{"formula": "monoclinic double perovskite Lu2MnNiO6", "xc": "r²SCAN", "volume [Å³/atom]": 10}
{"formula": "CaCuN", "sg": "No. 131", "xc": "GGA-PBE", "volume [Å³/atom]": 15}
{"formula": "GdPtSi", "sg": "No. 62", "xc": "GGA-PBE", "volume [Å³/atom]": 19}
{"formula": "CsGaO2", "sg": "Fd-3m", "xc": "r²SCAN", "volume [Å³/atom]": 19}
{"formula": "Br3ClZr2", "sg": "No. 6", "xc": "r2SCAN+rVV10", "volume [Å³/atom]": 25}
{"formula": "IrNiRe", "sg": "No. 11", "xc": "r²SCAN", "volume [Å³/atom]": 13}
{"formula": "CSn3Ti2Zr3", "sg": "No. 193", "xc": "r²SCAN", "volume [Å³/atom]": 19}
{"formula": "AuInK2", "sg": "No. 63", "xc": "r²SCAN", "volume [Å³/atom]": 37}
{"formula": "KLuP2S6", "sg": "No. 4", "xc": "r²SCAN", "volume [Å³/atom]": 24}
{"formula": "F4HgOTa", "sg": "No. 5", "xc": "r2SCAN+rVV10", "volume [Å³/atom]": 14}
{"formula": "BiNa2O6Ru", "sg": "No. 148", "xc": "r²SCAN", "volume [Å³/atom]": 13}
{"formula": "(C4H4N2)(C2I2)", "sg": "C2/m", "xc": "r2SCAN+D4", "volume [Å³/atom]": 16}
{"formula": "RuPt3", "sg": "Pm-3m", "xc": "GGA-PBE", "volume [Å³/atom]": 15}
{"formula": "F6Li2RbY", "sg": "No. 85", "xc": "GGA-PBE", "volume [Å³/atom]": 14}
{"formula": "As4CaSr2", "sg": "No. 43", "xc": "r²SCAN", "volume [Å³/atom]": 28}
{"formula": "CaCo2Si5", "sg": "No. 99", "xc": "r²SCAN", "volume [Å³/atom]": 14}
{"formula": "As4MgMn4Zn", "sg": "No. 121", "xc": "r2SCAN+rVV10", "volume [Å³/atom]": 21}
{"formula": "O3Sb2", "sg": "No. 5", "case": "non-spin-polarized", "xc": "r2SCAN+rVV10", "volume [Å³/atom]": 21, "experiment": "O3Sb2 (Fd-3m): volume = 17.34 Å³/atom (diffraction)"}
{"formula": "CrMn3O6", "sg": "No. 206", "xc": "r²SCAN", "volume [Å³/atom]": 10}
{"formula": "Cl4CsTl", "sg": "No. 88", "xc": "r²SCAN", "volume [Å³/atom]": 37}
{"formula": "AgAuLa2", "sg": "No. 225", "xc": "GGA-PBE", "volume [Å³/atom]": 28}
{"formula": "full-Heusler Fe2GaNb", "xc": "GGA-PBE", "volume [Å³/atom]": 13}
{"formula": "CrOCl", "sg": "Pmmn", "xc": "r2SCAN+U+rVV10", "volume [Å³/atom]": 16}
{"formula": "hexagonal Cl3La", "sg": "No. 176", "xc": "r2SCAN0", "volume [Å³/atom]": 27}